GGA-PBEsol predicts that BiInTl₂F₆ (No. 225) has a formation enthalpy of -1.85 eV atom⁻¹.
GGA-PBE predicts that In2CTe (R-3m) (at 1.5 GPa) has a mean density of states in a window of roughly ±0.2 eV centred on EF of 0.334 states/eV per atom and a Fermi velocity averaged over the Fermi surface of 8.018 10⁵ m/s.
PBE+D3(BJ) predicts that NbMo₂TiS₈ (No. 156) (under uniaxial strain of -3% in the [1-100] direction) has a unit cell dimension a of 3.157 Å, a unit-cell parameter c of 23.88 Å, a theoretical density of 4.654 g cm⁻³, a mean distance to the closest neighbouring atom of 2.398 Å, a shortest Ti–X distance (X in the first shell) of 2.386 Å and a maximum first-shell Ti–neighbour separation r_max of 2.403 Å.
r²SCAN predicts that Ti₃NbO₈ (No. 12) (biaxial ε∥ = +2.4%, (100) plane) (remark: doubtful: the average over energy may be far from the value at the Fermi level itself, and can even change the other way) has a mean density of states in a window of roughly ±0.4 eV centred on EF of 0.377 states/eV per atom.
GGA-PBE predicts that AsNbO₄ (No. 31) has an effective mass of electrons of 1.70 m₀.
r²SCAN predicts that Cd₃B₂Sn₃C₂ (No. 187) (biaxial ε∥ = +0.8%, (0001) plane) (remark: doubtful) has a mean density of states in a window of roughly ±0.2 eV centred on EF of 0.207 states/eV per atom.
PBE+D3(BJ) gives SnCu₂Ag (No. 225) (biaxial ε∥ = +1.5%, (111) plane) a mean density of states in a window of roughly ±0.2 eV centred on EF of 0.233 states/eV per atom and a Fermi velocity averaged over the Fermi surface of 11.33 10⁵ m/s.
GGA-PBEsol gives lanthanum scandate (No. 156) a lowest zone-center optical phonon frequency (negative if imaginary) of 133.7 1/cm, an average high-frequency dielectric constant of 5.078, a mean long-wavelength refractive index of 2.253 and a birefringence (ne − no) of -0.053. As measured, LaScO3 (Pnma) has a refractive index of 2.15 (film, ellipsometry at 400 nm).
SevenNet-l3i5 (machine-learned potential) predicts that Heusler Zn₂CuAu (under uniaxial strain of +1% in the [111] direction) has a strain energy per atom of 0.250 meV/atom and a uniaxial stress σ (positive in tension) of 0.530 GPa.
CHGNet 0.3.0 (machine-learned potential) gives full-Heusler AlFeCo₂ (under uniaxial strain of +0.5% in the [001] direction) a strain energy per atom of 0.046 meV/atom and a uniaxial stress σ (positive in tension) of 0.237 GPa.
SevenNet-l3i5+D3(BJ) (machine-learned potential) predicts that ordered In₀.₂₅Ga₀.₇₅Se (No. 156) has a G_VRH of 13.05 GPa, a VRH-averaged elastic modulus E of 34.32 GPa, a stiffness matrix element C11 of 72.26 GPa, a stiffness matrix element C12 of 33.73 GPa, a stiffness matrix element C13 of 10.95 GPa and a stiffness matrix element C33 of 41.88 GPa.
MACE-MPA-0 (machine-learned potential) predicts that lithium niobate-type magnesium titanate has a bulk elastic modulus of 155 GPa. In experiments on MgTiO3 (R-3), the bulk modulus is 161 GPa (single crystal, high-pressure single-crystal X-ray diffraction).
GGA-PBEsol predicts that AlGa₂N₃ (No. 156) (under uniaxial strain of -1% in the [11-20] direction) has a calculated energy gap of 2.31 eV. In the lab, AlGa2N3 (alloy, P63mc) shows a band gap of 4.09 eV (film, photoluminescence peak).
GGA-PBE predicts that Au2Na (Fd-3m) (on the lattice of Au2Bi) has a mean distance to the closest neighbouring atom of 3.022 Å and a mean distance d_avg of the 16 nearest atoms from the Na site of 3.388 Å.
SevenNet-0 (machine-learned potential) predicts that Al₂GaInO₆ (No. 146) has a bulk elastic modulus of 184 GPa.
WC predicts that NbScLu₂ (No. 25) (cell parameters taken from Y₂ScNb) has a mean density of states in a window of roughly ±0.2 eV centred on EF of 1.161 states/eV per atom and a Fermi velocity averaged over the Fermi surface of 2.241 10⁵ m/s.